Simulation summary

DFT (PBE) predicts that magnesium aluminium oxide spinel has a calculated band gap of 5.13 eV. PET-OMat-S (machine-learned potential) gives a neutral vacancy on the As sublattice in InAl$_2$P$_2$As [P3m1] (24-atom supercell, referenced to the pure elements) a formation energy of 1.59 eV. DFT (r2SCAN) predicts that C substituting for N in Ga$_2$NAs [R3m] (1/7 substitution) has a density of states within about 0.4 eV of the Fermi level of 0.110 states/eV per atom. rSCAN gives GdNi$_5$ [P6/mmm] a net magnetic moment of 1.47 μB per atom. As measured, it has a saturation moment per atom of 1.033 μB. PBE+D4 gives InGaS$_3$ (10$\bar{1}$0) [R32] (5.6 Å slab) an electron affinity of 4.47 eV. DFT (r2SCAN) predicts that Si substituting for Al (site 1 of 2) in GaAl$_4$P$_5$ [Cm] (1/12 substitution) has a lattice constant a of 6.712 Å, a lattice constant b of 19.24 Å, a lattice constant c of 3.854 Å, a mean distance from the doped site to its 4 nearest neighbours of 2.283 Å and a change in volume per atom of -1.190 %. PBE+D3 gives InGaPAs (010) [Cm] (6.2 Å slab) (remark: doubtful: it includes the strain energy of another functional's geometry) a surface energy of 0.66 J/m². DFT (PBEsol) predicts that the (11-20) surface of AuAg [P-6m2] (10.2 Å film) has a work function of 4.42 eV. hybrid DFT (HSE06) predicts that a sheet of 2H-WSSe [P63mc] (1 layer) (remark: doubtful) has an ionization potential of 5.48 eV. SevenNet-0 (machine-learned potential) predicts that CaMg3Se4 [Pm-3m] has a volume of 22.5 Å³ per atom. DFT (PBE) gives the (010) surface of H-LaBO3 [P21/m] (7.7 Å film) a mean distance to the nearest neighbour of 1.572 Å, a distance between the film's outermost nuclei of 7.085 Å and a shortest distance between two atoms of 1.368 Å. r2SCAN+D3(BJ) gives Sb$_4$S$_3$Te$_3$ [C2/m] (remark: doubtful: it includes the strain energy of another functional's geometry) a formation energy of -0.19 eV per atom. DFT (PBEsol) gives the (0 0 1) surface of Co2AlBi [#4] (5.0 Å thick film) (remark: doubtful: it includes the strain energy of another functional's geometry) a surface energy of 1.11 J/m². PBEsol0 gives Se substituting for Cl in vacancy-ordered double perovskite Rb2PtCl6 [Fm-3m] (16.7% Se) a calculated widest gap near the Fermi level of 0.903 eV, a calculated gap between filled and empty levels of 0.000 eV, a net spin moment of the cell of 1 μB and a largest spin moment on one atom of 0.554 μB. DFT (r2SCAN) predicts that metallic silver (001) (12.2 Å slab) has a work function of 4.19 eV. In experiments on it, the work function is 4.64 eV (fcc, single crystal, (001) face). DFT (PBE) gives a thin film exposing the (010) face of titanium monosilicide (thickness ≈ 8 Å, Hf substituted for the outermost Ti) a density of states within about 0.2 eV of the Fermi level of 0.609 states/eV per atom. RPBE gives a thin film exposing the (100) face of TaWGe$_2$Si$_2$ (with a thickness of about 8 Å, orientation given in the ordered crystal's own axes) a calculated band gap of 0.00 eV. DFT (PBE) gives Hf substituting for Nb (site 1 of 2) in NaLiNb$_2$O$_6$ [R3] (1/8 substitution) (remark: doubtful) a net spin moment of the cell of 0.001 μB and a largest spin moment on one atom of 0.000 μB. DFT (PBE) predicts that Hf$_3$SnS$_5$Se$_2$Te [Cm] has a calculated band gap of 0.00 eV. DFT-LDA gives a neutral Mo antisite on the Se site in MoSeTe [P$\bar{6}$m2] (24-atom supercell) (remark: doubtful) a net spin moment of the cell of 1.999 μB. DFT (PBE) predicts that the neutral nitrogen vacancy (site 3 of 6) in InGaAl4N6 [#8] (36-atom supercell) has a mean outward shift of the defect site's first shell of neighbours of -0.016 Å and a largest shift of a host atom of 0.073 Å. DFT (PBE) predicts that HfTi$_3$O$_8$ [P2/m] has a lattice constant a of 4.684 Å, a lattice constant b of 3.044 Å, a lattice constant c of 9.376 Å and a β of the conventional cell of 90.15 °. DFT (PBEsol) gives the (010) surface of IrTe2 [C2/m] (8.0 Å film) a mean distance to the nearest neighbour of 2.558 Å, a distance between the film's outermost nuclei of 6.263 Å and a shortest distance between two atoms of 2.498 Å. RPBE gives a sheet of alpha-TiNBr [Pmmn] (2 layers) a calculated band gap of 0.62 eV.